First-principles data

Q: What does r2SCAN+rVV10 give for BaFe<sub>2</sub>Ge<sub>2</sub> (space group I4/mmm)?
A: The ΔH<sub>f</sub> is -0.24 eV/atom.

Task: estimate the HSE06+D3 result for YBr3 (space group R-3).
Answer: ΔH<sub>f</sub> -2.10 eV/atom
When YBr3 (R-3) is measured, the formation enthalpy is -845.6 kJ/mol (298 K, solution calorimetry in 4 N HX).